DFT results

compound & space group & system & functional & calculated band-gap energy [eV] & expt. \\
\hline
niobium vanadium oxide NbV$_3$O$_8$ & Cmmm, orthorhombic & - & WC & 0.00 & - \\
GeBi$_2$Sb$_2$S$_7$ & P-3m1, trigonal & - & HSE06@PBE & 0.86 & - \\
barium zirconium tin oxide Ba$_4$Zr$_3$SnO$_{12}$ & P4/mmm, tetragonal & - & GGA-PBE & 2.50 & - \\
2H-WSSe & P6$_3$mc, hexagonal & strained +1.8% in shear between [0001] and [11-20] & LDA & 0.78 & WSSe (P3m1): optical gap 1.84 eV (film, 1 layer, photoluminescence band centre) \\
Ti$_2$CN & R-3m, rhombohedral & (0001) in-plane biaxial strain of +3% & TPSS & 0.00 & - \\
In2AlAs2Sb & Imm2 & - & PBEsol0 & 1.10 & - \\
potassium zinc sulfide K$_6$ZnS$_4$ & P6$_3$mc, hexagonal & under uniaxial strain of -0.75% in the [11-20] direction & HSE06@PBE & 3.07 & - \\
Ge$_2$PBr & - & 2D sheet & HSE06@PBE & 1.71 & - \\
chromium cobalt bromide CrCoBr$_4$ & Cmmm, orthorhombic & - & GGA-PBEsol & 0.00 & - \\
cubic gallium(III) antimonide & - & - & LAK & 0.18 & band gap 0.75 eV (zincblende, 300 K) \\
fluorite hafnium dioxide & - & - & GGA-PBEsol & 3.69 & HfO2 (monoclinic, P21/c): band gap 5.7 eV \\
KNaSbNbO6 & F-43m & +3% biaxial strain in the (110) plane, other dimensions held & HSE06@PBE & 3.37 & - \\
Fe2NiSi & F-43m & - & revPBE & 0.00 & - \\
Mo-Ir-Co compound Mo$_2$IrCo & P3m1, trigonal & - & r²SCAN & 0.00 & - \\
SnGeSe$_2$ & R-3m, rhombohedral & (11-20) in-plane biaxial strain of +3% & GGA-PBE & 0.00 & - \\
Mo$_3$TaS$_5$Se$_3$ & Pm, monoclinic & under uniaxial strain of -1.5% in the [001] direction & r²SCAN & 0.00 & - \\